| Crystal | Space group | measured | Theory | Result |
|---|---|---|---|---|
| InAl$_{2}$N$_{3}$ | P6$_{3}$mc | - | HSE06 | theoretical E$_{g}$ (direct) 2.47 eV |
| HgBeSi$_{2}$N$_{4}$ | I-4 | - | HSE06 | theoretical E$_{g}$ (direct) 3.94 eV |
| dolomite-type SrMg(CO$_{3}$)$_{2}$ | - | - | HSE06 | theoretical E$_{g}$ (direct) 7.27 eV; theoretical SOC-corrected band gap 7.06 eV |
| Mg2Cd2TeSe3 | Cm | - | HSE06 | theoretical E$_{g}$ (direct) 1.99 eV |
| CuIn$_{5}$Te$_{8}$ | P-4 | CuIn5Te8 (alloy, I-42m): band gap 0.94 eV (UV-vis absorption) | HSE06 | theoretical E$_{g}$ (direct) 1.06 eV |
| Ba$_{3}$Hf$_{2}$O$_{7}$ | I4/mmm | - | B3LYP | theoretical E$_{g}$ (direct) 5.62 eV; theoretical SOC-corrected band gap 5.48 eV; volumetric mass density 7.50 g/cm³; E$_{hull}$ (compound itself excluded from the hull) -1 meV per atom |
| Na$_{3}$V$_{3}$O$_{8}$ | P-3 | - | r2SCAN+U | theoretical E$_{g}$ (direct) 1.35 eV |
| TlBS$_{2}$ | R-3c | - | HSE06 | theoretical E$_{g}$ (direct) 2.70 eV; theoretical SOC-corrected band gap 2.43 eV |
| Pb4SnTeS4 | R3m | - | HSE06+D3 | theoretical E$_{g}$ (direct) 0.50 eV; volumetric mass density 7.61 g/cm³; E$_{hull}$ (compound itself excluded from the hull) 30 meV per atom |
| SiSe | Pnma | - | HSE06 | theoretical E$_{g}$ (direct) 0.84 eV |
| K$_{2}$CdO$_{2}$ | Pbcn | - | HSE06 | theoretical E$_{g}$ (direct) 2.78 eV |
| Bi$_{3}$GaS$_{6}$ | Cmc2$_{1}$ | - | HSE06 | theoretical E$_{g}$ (direct) 2.16 eV; volumetric mass density 5.94 g/cm³; E$_{hull}$ (compound itself excluded from the hull) 37 meV per atom |